Relaxed structures from a DFT study of Re on Si's site in Si3N4 (P31c)

They can include metastable forms and reference structures, such as a clean host or a free molecule. Learned potentials proposed many of the starting structures, and made any amorphous part.

A periodic cell (N48ReSi35, charge -4, atomic moments summing to 0.8 μB), relaxed in r2SCAN with forces of up to 0.36 eV/Å left:
84
Lattice="3.8763 -6.7139 5.6197 -7.7525 0 5.6197 -3.8763 -6.7139 -5.6197" pbc="T T T"
N -3.837 -6.675 -4.025
N -2.733 -8.756 -2.69
N -6.29 -6.663 -2.636
N -2.567 -4.607 -2.633
N -5.031 -9.307 -1.285
N -8.719 -6.402 -1.294
N -1.01 -6.381 -1.288
N -1.082 -2.646 -1.325
Si -3.512 -8.395 -1.178
N -3.861 -6.647 -1.205
Si -5.472 -6.085 -1.192
Si -2.538 -5.524 -1.171
N -5.612 -4.365 -1.208
Re -1.91 -10.74 -0.334
Si -6.14 -9.606 -0.007
Si -0.256 -7.394 -0.047
Si -7.928 -7.26 -0.023
Si -5.211 -3.204 0
Si -2.301 -2.605 -0.021
N -2.7 -8.707 0.224
N -6.287 -6.739 0.189
N -2.666 -4.456 0.173
N -5.561 -9.012 1.539
N -8.737 -7.006 1.499
N -0.995 -7.02 1.506
N -5.005 -4.053 1.526
Si 0.287 -11.671 1.607
Si -10.295 -7.785 1.583
Si -2.534 -7.82 1.617
Si -5.461 -7.266 1.625
Si -3.519 -4.949 1.59
N -1.638 -2.369 1.61
N -1.097 -10.76 1.723
N -3.852 -6.649 1.656
Si -1.532 -0.657 1.673
N -7.711 -4.467 2.456
N 0.025 -4.485 2.477
N -3.852 -11.141 2.594
Si -4.055 -12.832 2.791
Si -5.207 -10.124 2.833
Si -0.176 -6.171 2.782
Si -7.971 -6.145 2.8
Si -6.145 -3.819 2.788
Si -1.31 -3.48 2.838
Si -9.079 -3.44 2.773
Si -2.265 -10.473 2.85
N -6.471 -11.311 3.017
N -2.694 -8.797 3.038
N -6.316 -6.666 2.999
N 1.459 -6.726 3.035
N -2.648 -4.568 3.025
Si 1.585 -3.755 2.951
N -6.46 -2.133 2.983
N -1.124 -6.479 4.222
N -5.039 -9.3 4.348
N -5.569 -4.391 4.348
Si -2.573 -5.596 4.411
Si -7.371 -1.728 4.395
Si -6.395 -12.304 4.451
Si -3.574 -8.386 4.458
N -3.907 -6.689 4.46
Si 2.365 -6.165 4.52
Si -5.534 -6.135 4.46
N -7.775 -9.01 5.178
N -0.064 -8.849 5.285
N -3.845 -2.24 5.306
Si -6.258 -9.594 5.584
Si -0.082 -6.982 5.563
N 0.626 -5.211 5.554
Si -5.202 -3.276 5.643
N 1.693 -7.323 5.706
N -6.448 -11.309 5.844
N -2.658 -8.803 5.848
N -6.347 -6.752 5.826
N -2.665 -4.58 5.823
N -6.459 -2.102 5.801
N -5.554 -9.031 7.12
N -0.986 -6.942 7.122
Si -2.507 -7.792 7.232
N -3.861 -6.701 7.243
N -5.019 -4.058 7.182
Si -5.508 -7.3 7.253
Si -3.564 -4.995 7.27
N -3.743 -6.774 9.99

A periodic cell (N48ReSi35, charge -4, atomic moments summing to 2.5 μB), relaxed in r2SCAN with forces of up to 0.26 eV/Å left:
84
Lattice="3.8763 -6.7139 5.6197 -7.7525 0 5.6197 -3.8763 -6.7139 -5.6197" pbc="T T T"
N -3.815 -6.692 -4
N -2.739 -8.786 -2.667
N -6.292 -6.667 -2.623
N -2.559 -4.601 -2.619
N -5.032 -9.299 -1.284
N -8.732 -6.404 -1.29
N -1.012 -6.385 -1.285
N -1.08 -2.644 -1.316
Si -3.548 -8.354 -1.186
N -3.869 -6.626 -1.206
Si -5.484 -6.072 -1.186
Si -2.532 -5.514 -1.156
N -5.61 -4.354 -1.212
Re -1.786 -10.651 -0.332
Si -6.137 -9.614 -0.008
Si -0.257 -7.391 -0.04
Si -7.934 -7.263 -0.023
Si -5.194 -3.185 -0.007
Si -2.299 -2.587 -0.013
N -2.712 -8.691 0.196
N -6.295 -6.733 0.194
N -2.662 -4.452 0.182
N -5.562 -9.014 1.538
N -8.735 -7.024 1.51
N -1.001 -7.021 1.505
N -5.005 -4.048 1.521
Si 0.321 -11.695 1.632
Si -10.286 -7.814 1.599
Si -2.543 -7.819 1.604
Si -5.466 -7.267 1.627
Si -3.52 -4.943 1.594
N -1.627 -2.37 1.618
N -1.108 -10.846 1.711
N -3.857 -6.647 1.653
Si -1.525 -0.656 1.685
N -7.711 -4.47 2.457
N 0.033 -4.492 2.49
N -3.859 -11.152 2.589
Si -4.061 -12.842 2.793
Si -2.274 -10.498 2.841
Si -5.209 -10.128 2.833
Si -0.193 -6.179 2.8
Si -7.971 -6.148 2.803
Si -6.146 -3.815 2.782
Si -1.301 -3.482 2.842
Si -9.07 -3.434 2.784
Si 1.613 -3.79 2.922
N -6.48 -11.306 3.02
N -2.698 -8.816 3.014
N -6.321 -6.673 3.002
N 1.454 -6.715 3.028
N -2.645 -4.566 3.027
N -6.468 -2.129 2.983
N -1.162 -6.53 4.206
N -5.039 -9.303 4.349
N -5.568 -4.394 4.338
Si -3.565 -8.39 4.447
Si -2.574 -5.606 4.405
Si -7.377 -1.715 4.401
Si -6.414 -12.308 4.451
N -3.913 -6.695 4.453
Si -5.536 -6.139 4.458
Si 2.303 -6.146 4.526
N -7.778 -9.019 5.209
N -0.05 -8.829 5.288
N -3.841 -2.241 5.301
N 0.594 -5.196 5.45
Si -6.247 -9.599 5.595
Si -0.062 -6.887 5.569
Si -5.198 -3.277 5.626
N 1.711 -7.311 5.725
N -2.655 -8.803 5.841
N -6.349 -6.758 5.824
N -2.664 -4.586 5.816
N -6.455 -2.107 5.802
N -6.444 -11.316 5.855
N -5.55 -9.031 7.128
N -0.991 -6.936 7.125
Si -2.503 -7.792 7.226
N -3.861 -6.703 7.24
N -5.014 -4.065 7.161
Si -5.505 -7.298 7.253
Si -3.556 -5.001 7.263
N -3.772 -6.764 9.999

A periodic cell (N48ReSi35, charge -5), relaxed in r2SCAN with forces of up to 0.29 eV/Å left:
84
Lattice="3.8763 -6.7139 5.6197 -7.7525 0 5.6197 -3.8763 -6.7139 -5.6197" pbc="T T T"
N -3.841 -6.654 -4.048
N -2.78 -8.741 -2.723
N -6.26 -6.662 -2.647
N -2.554 -4.593 -2.592
N -5.012 -9.291 -1.276
N -8.667 -6.513 -1.313
N -0.989 -6.389 -1.278
N -1.088 -2.64 -1.28
Si -3.503 -8.376 -1.184
N -3.852 -6.644 -1.204
Si -5.488 -6.119 -1.191
Si -2.519 -5.546 -1.163
N -5.648 -4.397 -1.215
Re -1.463 -10.605 -0.495
Si -7.928 -7.253 -0.059
Si -6.112 -9.606 0.015
Si -0.223 -7.348 -0.012
Si -5.255 -3.282 0.013
Si -2.282 -2.734 0.003
N -2.631 -8.713 0.18
N -6.256 -6.769 0.212
N -2.633 -4.513 0.212
N -8.708 -7.038 1.521
N -1.003 -6.998 1.522
N -5.001 -4.079 1.55
Si 0.325 -11.646 1.627
N -5.517 -9.03 1.56
Si -10.288 -7.757 1.554
Si -2.522 -7.849 1.594
Si -5.448 -7.294 1.64
Si -3.505 -4.984 1.627
N -1.631 -2.366 1.592
N -1.063 -10.73 1.716
N -3.836 -6.673 1.67
Si -1.546 -0.631 1.66
N -3.859 -11.192 2.536
N -7.704 -4.476 2.482
N 0.062 -4.477 2.511
Si -2.281 -10.517 2.81
Si -7.952 -6.168 2.8
Si -0.19 -6.16 2.814
Si -6.152 -3.811 2.808
Si -1.267 -3.46 2.849
Si -9.055 -3.432 2.812
Si -4.081 -12.889 2.864
Si -5.208 -10.182 2.851
Si 1.659 -3.715 2.888
N -6.535 -11.264 3.006
N -2.681 -8.828 3.018
N -6.296 -6.678 3.02
N 1.412 -6.728 3.035
N -2.59 -4.592 3.037
N -6.509 -2.128 2.987
N -1.105 -6.548 4.271
N -5.542 -4.383 4.336
N -4.997 -9.323 4.354
Si -3.55 -8.4 4.439
Si -2.535 -5.612 4.439
Si -7.397 -1.628 4.404
Si -7.314 -11.8 4.519
N -3.881 -6.696 4.462
Si -5.508 -6.126 4.468
Si 2.097 -6.088 4.561
N -7.673 -8.954 5.239
N 0.828 -4.941 5.164
N -0.052 -8.991 5.284
N -3.812 -2.262 5.34
Si -6.156 -9.589 5.647
Si -0.207 -7.27 5.589
Si -5.198 -3.241 5.612
N -2.636 -8.807 5.846
N 1.519 -7.215 5.786
N -2.617 -4.588 5.822
N -6.458 -2.072 5.776
N -6.34 -11.283 5.92
N -6.322 -6.71 5.851
N -0.995 -6.987 7.123
N -5.028 -4.071 7.111
N -5.497 -8.996 7.169
N -3.857 -6.681 7.235
Si -3.552 -4.975 7.241
Si -2.528 -7.787 7.254
Si -5.494 -7.262 7.283
N -3.945 -6.734 9.994

A periodic cell (N48ReSi35, charge -5, atomic moments summing to 1.7 μB), relaxed in r2SCAN with forces of up to 0.35 eV/Å left:
84
Lattice="3.8763 -6.7139 5.6197 -7.7525 0 5.6197 -3.8763 -6.7139 -5.6197" pbc="T T T"
N -3.81 -6.647 -4.034
N -2.758 -8.748 -2.718
N -6.245 -6.638 -2.656
N -2.553 -4.588 -2.595
N -5 -9.324 -1.257
N -8.667 -6.5 -1.31
N -0.995 -6.39 -1.284
N -1.055 -2.649 -1.297
Si -3.499 -8.389 -1.187
N -3.845 -6.65 -1.2
Si -5.476 -6.094 -1.189
Si -2.522 -5.525 -1.152
N -5.631 -4.37 -1.203
Re -1.588 -10.665 -0.458
Si -7.923 -7.252 -0.066
Si -6.118 -9.61 0.024
Si -0.244 -7.391 -0.044
Si -5.208 -3.205 -0.007
Si -2.286 -2.604 -0.001
N -2.646 -8.757 0.187
N -6.251 -6.771 0.201
N -2.643 -4.467 0.196
N -8.694 -7.035 1.516
N -0.999 -7.028 1.499
N -4.996 -4.055 1.525
Si 0.31 -11.635 1.648
N -5.526 -9.024 1.566
Si -2.529 -7.858 1.591
Si -10.267 -7.759 1.561
Si -5.443 -7.284 1.632
Si -3.509 -4.961 1.6
N -1.617 -2.378 1.634
N -1.1 -10.759 1.723
N -3.829 -6.667 1.656
Si -1.5 -0.655 1.689
N -7.698 -4.472 2.465
N 0.039 -4.491 2.496
N -3.88 -11.17 2.57
Si -2.293 -10.509 2.835
Si -7.952 -6.157 2.796
Si -0.204 -6.172 2.79
Si -6.14 -3.804 2.783
Si -9.05 -3.436 2.808
Si -4.074 -12.874 2.87
Si -5.229 -10.16 2.872
Si 1.61 -3.741 2.927
Si -1.29 -3.483 2.861
N -6.587 -11.221 3.034
N -2.696 -8.818 3.022
N -6.299 -6.673 3.008
N 1.416 -6.743 3.016
N -2.635 -4.574 3.036
N -6.471 -2.118 2.972
N -1.14 -6.511 4.228
N -5.559 -4.381 4.335
N -5.018 -9.301 4.37
Si -3.555 -8.386 4.449
Si -2.566 -5.601 4.423
Si -7.363 -1.662 4.389
Si -7.293 -11.831 4.538
N -3.904 -6.687 4.46
Si 2.18 -6.208 4.528
Si -5.527 -6.126 4.46
N -7.732 -9.018 5.206
N -0.053 -8.864 5.279
N 0.785 -5.254 5.345
N -3.816 -2.266 5.346
Si -6.188 -9.586 5.643
Si -0.068 -6.965 5.58
Si -5.2 -3.254 5.623
N 1.682 -7.384 5.742
N -2.643 -8.789 5.847
N -6.339 -6.753 5.829
N -2.63 -4.591 5.834
N -6.45 -2.075 5.782
N -6.374 -11.279 5.917
N -0.97 -6.923 7.112
N -5.061 -4.078 7.133
N -5.508 -9.01 7.157
Si -2.486 -7.764 7.234
N -3.855 -6.681 7.238
Si -3.577 -4.97 7.25
Si -5.49 -7.282 7.258
N -3.893 -6.752 9.97

A periodic cell (N48ReSi35, charge -5, atomic moments summing to 1.7 μB), relaxed in r2SCAN with forces of up to 0.38 eV/Å left:
84
Lattice="3.8763 -6.7139 5.6197 -7.7525 0 5.6197 -3.8763 -6.7139 -5.6197" pbc="T T T"
N -3.833 -6.672 -4.024
N -2.75 -8.754 -2.703
N -6.29 -6.664 -2.633
N -2.565 -4.622 -2.646
N -5.026 -9.308 -1.278
N -8.724 -6.401 -1.299
N -1.014 -6.389 -1.286
N -1.079 -2.663 -1.326
Si -3.5 -8.415 -1.173
N -3.863 -6.657 -1.209
Si -5.469 -6.081 -1.194
Si -2.545 -5.525 -1.174
N -5.63 -4.361 -1.198
Re -1.758 -10.711 -0.38
Si -6.136 -9.617 -0.008
Si -0.266 -7.401 -0.037
Si -7.931 -7.264 -0.032
Si -5.201 -3.189 -0.006
Si -2.304 -2.579 -0.021
N -2.69 -8.704 0.23
N -6.289 -6.741 0.189
N -2.667 -4.456 0.169
N -5.568 -9.012 1.541
N -8.733 -7.017 1.497
N -0.994 -7.018 1.515
N -5.005 -4.05 1.522
Si 0.272 -11.667 1.582
Si -10.299 -7.788 1.574
Si -2.536 -7.817 1.616
Si -5.463 -7.265 1.626
Si -3.517 -4.944 1.587
N -1.633 -2.38 1.619
N -1.092 -10.745 1.741
N -3.857 -6.642 1.665
Si -1.526 -0.663 1.675
N -7.709 -4.474 2.449
N 0.042 -4.495 2.491
N -3.855 -11.141 2.593
Si -4.056 -12.832 2.782
Si -2.269 -10.473 2.847
Si -5.207 -10.125 2.834
Si -0.175 -6.178 2.811
Si -7.979 -6.149 2.801
Si -6.145 -3.822 2.782
Si -1.291 -3.49 2.846
Si -9.082 -3.45 2.771
N -6.473 -11.309 3.013
N -2.711 -8.8 3.033
N -6.326 -6.673 3.003
N -2.647 -4.565 3.025
Si 1.607 -3.755 3
N -6.462 -2.139 2.977
N 1.457 -6.736 3.052
N -1.168 -6.53 4.208
N -5.575 -4.391 4.345
Si -6.416 -12.305 4.45
N -5.042 -9.298 4.35
Si -2.576 -5.603 4.407
Si -7.377 -1.729 4.391
Si -3.575 -8.381 4.458
N -3.923 -6.687 4.463
Si -5.547 -6.136 4.467
Si 2.34 -6.127 4.561
N -7.777 -9.019 5.191
N -0.062 -8.833 5.283
N -3.844 -2.246 5.301
N 0.593 -5.203 5.475
Si -6.253 -9.598 5.591
Si -0.049 -6.87 5.566
Si -5.201 -3.282 5.647
N 1.719 -7.351 5.708
N -2.663 -8.803 5.848
N -6.356 -6.754 5.835
N -2.675 -4.585 5.819
N -6.455 -2.107 5.792
N -6.412 -11.31 5.85
N -5.548 -9.031 7.122
N -0.992 -6.937 7.121
Si -2.505 -7.788 7.229
N -3.866 -6.701 7.245
N -5.026 -4.056 7.185
Si -5.514 -7.296 7.268
Si -3.574 -4.993 7.269
N -3.75 -6.782 9.984

A periodic cell (N96ReSi71, charge -5, atomic moments summing to 1.7 μB), relaxed in r2SCAN:
168
Lattice="0 13.4278 0 11.6288 6.7139 0 -3.8763 6.7139 -11.2395" pbc="T T T"
Si -2.343 10.523 -11.212
Si 1.593 17.245 -11.234
Si 5.429 24.238 -11.232
N 5.528 12.742 -11.09
N 1.197 11.314 -11.002
N -2.497 13.375 -11.014
N 1.22 15.546 -11.03
N -2.616 18.005 -11.026
N 5.062 18.078 -11.04
N 1.453 20.096 -11.024
N 5.064 22.382 -11.038
N -2.525 8.828 -10.926
N 2.723 9.364 -9.707
N -1.678 11.12 -9.687
N 2.87 13.19 -9.731
N -1.161 16.02 -9.711
N 2.191 17.823 -9.684
N -0.973 19.795 -9.692
N 6.732 19.79 -9.705
Si 1.356 12.332 -9.624
Si -1.632 12.84 -9.61
N 0.006 13.431 -9.593
N 7.805 13.417 -9.57
Si 0.328 15.125 -9.605
Si 8.046 15.164 -9.583
Si -2.518 19.027 -9.627
Si 5.185 18.98 -9.641
Si 2.275 19.568 -9.609
N 3.89 20.171 -9.575
Si 4.208 21.876 -9.634
N 6.12 24.446 -9.591
Si 6.215 12.738 -9.531
N 6.634 16.037 -9.518
N 0.021 8.957 -8.727
N 7.775 22.325 -8.705
N 3.884 15.687 -8.645
Si -0.211 7.261 -8.442
Si 1.586 9.622 -8.442
Si -1.344 9.98 -8.435
Si 3.676 13.996 -8.44
Si -2.299 16.303 -8.435
Si 5.477 16.345 -8.397
Si 2.536 16.712 -8.406
Si 7.538 20.636 -8.445
Si 6.424 23.337 -8.381
N -2.592 8.821 -8.188
N 1.235 11.316 -8.217
N -2.439 13.424 -8.203
N 5.314 13.443 -8.228
N 1.242 15.554 -8.206
N -2.66 17.99 -8.235
N 5.058 18.029 -8.19
N 1.437 20.167 -8.212
N 5.12 22.224 -8.197
N -1.015 7.023 -6.894
N 2.186 9.037 -6.897
N -1.144 10.812 -6.896
N 6.619 10.77 -6.865
N 2.847 13.727 -6.905
N -1.682 15.742 -6.899
N 2.699 17.539 -6.868
N 6.724 20.428 -6.9
Si 2.243 7.3 -6.789
Si 0.326 11.738 -6.798
Si 8.07 11.731 -6.823
N 0.004 13.436 -6.792
N 7.751 13.434 -6.806
Si -1.63 14.005 -6.785
Si 6.121 14.027 -6.797
Si 1.322 14.557 -6.785
Si 9.077 14.556 -6.789
N 6.02 15.75 -6.818
Si 4.18 18.445 -6.778
N 3.865 20.145 -6.756
Si 5.192 21.244 -6.785
N 3.878 11.188 -5.937
N -0.003 17.906 -5.929
N 7.749 17.901 -5.916
Si -0.221 6.164 -5.619
Si 2.522 10.164 -5.623
Si 5.453 10.539 -5.608
Si 3.649 12.882 -5.617
Si -1.37 16.878 -5.613
Si 6.383 16.878 -5.585
Si 1.564 17.253 -5.592
Si 9.333 17.256 -5.622
Si 7.527 19.59 -5.613
N 9.011 11.359 -5.453
N 1.423 6.693 -5.4
N 5.08 8.847 -5.406
N 1.252 11.33 -5.409
N 5.295 13.391 -5.431
N 1.199 15.565 -5.395
N 8.957 15.573 -5.401
N 5.111 18.044 -5.387
N 9.175 20.108 -5.409
N -1.214 2.639 -4.108
N -1.04 6.423 -4.104
N 2.704 9.322 -4.106
N 6.039 11.134 -4.087
N 2.851 13.133 -4.098
N 7.73 13.485 -4.051
N 2.176 17.828 -4.066
N 9.96 17.82 -4.098
N 6.706 19.857 -4.109
Si 2.237 6.129 -3.964
N 3.866 6.722 -3.962
Si 4.184 8.422 -3.979
Si 1.322 12.332 -3.968
Si 9.03 12.357 -4.032
Si 6.118 12.873 -3.991
N -0.014 13.437 -4.002
Si 0.255 15.157 -3.975
Si 8.053 15.164 -3.969
N 6.581 16.086 -4.049
Si 5.191 19.03 -3.957
Si 9.986 19.56 -3.958
N -0.001 8.934 -3.156
N 7.729 8.97 -3.154
N 3.824 15.658 -3.123
Si -0.253 7.259 -2.797
Si 7.512 7.292 -2.802
Si 1.562 9.588 -2.821
Si 6.407 10.007 -2.801
Si 5.39 16.309 -2.791
Si 2.472 16.677 -2.755
Si 10.292 16.699 -2.798
Si 9.32 9.684 -2.697
N 8.809 11.384 -2.704
Si 3.619 13.957 -2.733
N 1.397 6.736 -2.596
N 5.078 8.872 -2.595
N 1.231 11.267 -2.626
N 5.328 13.51 -2.635
N 1.134 15.607 -2.58
N 9.008 15.551 -2.605
N 5.042 18.004 -2.594
N 9.123 20.111 -2.601
N 6.565 6.907 -1.393
N 2.709 4.094 -1.256
N 2.165 9.016 -1.279
N 6.565 10.846 -1.288
N 2.905 13.636 -1.292
N 10.584 13.737 -1.269
N 6.009 15.76 -1.26
N 10.527 17.472 -1.288
Si 4.163 5.016 -1.156
N 3.819 6.721 -1.161
Si 5.152 7.827 -1.201
Si 0.352 11.727 -1.193
Si 8.081 11.749 -1.172
N -0.042 13.351 -1.248
N 7.744 13.484 -1.193
Si 6.116 14.024 -1.175
Si 0.443 1.554 -1.072
Si 9.909 7.191 -1.081
Si 2.192 7.276 -1.148
Si 9.061 14.604 -1.136
Re 10.006 9.461 -0.461
N -0.008 4.387 -0.406
N 8.499 8.141 -0.276
N 3.895 11.156 -0.267
N 7.666 17.985 -0.345
Si 7.651 6.441 -0.049
Si 2.537 10.149 -0.003
Si 11.351 12.725 -0.033
Si 3.661 12.884 -0.05
Si 6.401 16.919 -0.016

A periodic cell (N96ReSi71, charge -4, atomic moments summing to 0.8 μB), relaxed in r2SCAN with forces of up to 0.40 eV/Å left:
168
Lattice="0 13.4278 0 11.6288 6.7139 0 -3.8763 6.7139 -11.2395" pbc="T T T"
Si -1.33 16.846 -11.236
N 5.549 12.805 -11.124
N -2.589 8.807 -10.987
N 1.199 11.313 -11
N -2.498 13.391 -11.011
N 1.201 15.555 -11.037
N -2.604 17.991 -11.018
N 5.028 18.116 -10.998
N 1.438 20.119 -11.026
N 5.056 22.396 -11.042
N 2.72 9.373 -9.709
N -1.714 11.104 -9.723
N 2.867 13.181 -9.722
N -1.148 16.033 -9.696
N 2.175 17.829 -9.689
N -0.997 19.812 -9.709
N 6.731 19.808 -9.7
Si 1.353 12.331 -9.618
Si -1.641 12.828 -9.617
N 0.001 13.425 -9.592
N 7.798 13.403 -9.574
Si 0.329 15.119 -9.6
Si 8.018 15.142 -9.622
Si -2.534 19.006 -9.609
Si 5.183 19.011 -9.612
Si 2.271 19.575 -9.603
N 3.877 20.191 -9.562
Si 4.205 21.89 -9.629
N 6.112 24.459 -9.606
Si 6.2 12.749 -9.542
N 6.622 16.043 -9.525
N 0.01 8.961 -8.745
N 7.783 22.337 -8.699
N 3.882 15.698 -8.598
Si -1.366 9.981 -8.462
Si -0.219 7.273 -8.439
Si 1.577 9.624 -8.448
Si 3.667 14.003 -8.432
Si -2.288 16.303 -8.412
Si 5.478 16.358 -8.38
Si 2.528 16.719 -8.399
Si 7.543 20.646 -8.442
Si 6.427 23.349 -8.388
N -2.604 8.804 -8.225
N 1.228 11.313 -8.217
N -2.435 13.429 -8.201
N 5.309 13.451 -8.227
N 1.242 15.552 -8.201
N -2.649 17.991 -8.216
N 5.061 18.04 -8.174
N 1.423 20.168 -8.214
N 5.124 22.236 -8.199
N -1.022 7.022 -6.901
N 2.178 9.035 -6.906
N -1.154 10.807 -6.914
N 6.617 10.778 -6.87
N 2.841 13.723 -6.894
N -1.681 15.74 -6.868
N 2.686 17.555 -6.867
N 6.73 20.437 -6.895
Si 2.241 7.299 -6.791
Si 0.316 11.731 -6.805
Si 8.072 11.728 -6.805
N 0.005 13.431 -6.783
N 7.749 13.43 -6.8
Si -1.627 14.002 -6.778
Si 6.121 14.028 -6.795
Si 1.318 14.556 -6.777
Si 9.068 14.558 -6.807
N 6.032 15.752 -6.814
Si 4.176 18.452 -6.765
N 3.865 20.151 -6.754
Si 5.195 21.25 -6.789
N 3.877 11.182 -5.937
N -0.015 17.906 -5.913
N 7.752 17.907 -5.922
Si -0.228 6.169 -5.616
Si 2.52 10.154 -5.63
Si 5.455 10.536 -5.612
Si 3.651 12.872 -5.625
Si -1.369 16.869 -5.568
Si 6.391 16.886 -5.585
Si 1.553 17.256 -5.597
Si 9.332 17.258 -5.63
Si 7.534 19.595 -5.613
N 1.418 6.696 -5.403
N 5.085 8.847 -5.407
N 1.248 11.32 -5.414
N 9.004 11.348 -5.428
N 5.29 13.399 -5.419
N 1.189 15.566 -5.386
N 8.956 15.574 -5.416
N 5.112 18.046 -5.378
N 9.181 20.112 -5.396
N -1.044 6.437 -4.103
N 2.706 9.314 -4.113
N 6.042 11.13 -4.088
N 2.852 13.121 -4.09
N 2.171 17.833 -4.071
N 9.96 17.822 -4.101
N 6.73 19.849 -4.097
N -1.175 2.653 -4.032
Si 2.238 6.14 -3.968
N 3.871 6.722 -3.964
Si 4.189 8.422 -3.983
Si 1.315 12.306 -3.978
Si 9.034 12.361 -4.019
Si 6.115 12.862 -3.987
N -0.003 13.426 -3.984
N 7.721 13.483 -4.035
Si 8.063 15.163 -3.978
N 6.598 16.094 -4.049
Si 5.202 19.039 -3.953
Si 0.278 15.141 -3.943
Si 9.988 19.563 -3.944
N 0.003 8.937 -3.153
N 7.734 8.969 -3.162
N 3.869 15.676 -3.142
Si -0.254 7.261 -2.791
Si 7.55 7.287 -2.803
Si 1.574 9.571 -2.824
Si 6.407 10.002 -2.804
Si 3.659 13.99 -2.813
Si 5.431 16.339 -2.789
Si 2.515 16.704 -2.788
Si 10.291 16.695 -2.81
N 8.848 11.392 -2.682
N 1.401 6.741 -2.598
N 5.077 8.875 -2.598
Si 9.302 9.682 -2.648
N 1.256 11.255 -2.62
N 5.303 13.476 -2.606
N 1.261 15.519 -2.585
N 9.008 15.552 -2.609
N 5.051 18.017 -2.585
N 9.181 20.141 -2.563
N 6.593 6.935 -1.395
N 2.71 4.076 -1.266
N 2.178 9.013 -1.277
N 6.56 10.859 -1.298
N 2.889 13.735 -1.278
N 10.583 13.751 -1.262
N 6.023 15.765 -1.26
N 10.523 17.482 -1.298
N 3.827 6.717 -1.16
Si 5.157 7.83 -1.207
Si 0.36 11.674 -1.188
Si 8.093 11.74 -1.161
N 0.116 13.343 -1.225
N 7.745 13.486 -1.192
Si 6.133 14.033 -1.172
Si 4.16 5.014 -1.147
Si 10.104 7.249 -1.066
Si 2.196 7.272 -1.145
Si 1.332 14.534 -1.143
Si 9.063 14.609 -1.135
N -0.046 4.403 -0.43
Re 9.686 9.369 -0.339
N 3.889 11.176 -0.304
N 7.673 18.002 -0.337
Si 1.464 3.807 -0.027
Si 7.645 6.438 -0.046
N 8.322 8.211 -0.045
Si 5.474 10.531 -0.005
Si 11.348 12.729 -0.032
Si 3.68 12.869 -0.006
Si 6.407 16.929 -0.01
Si 9.304 17.528 -0.002
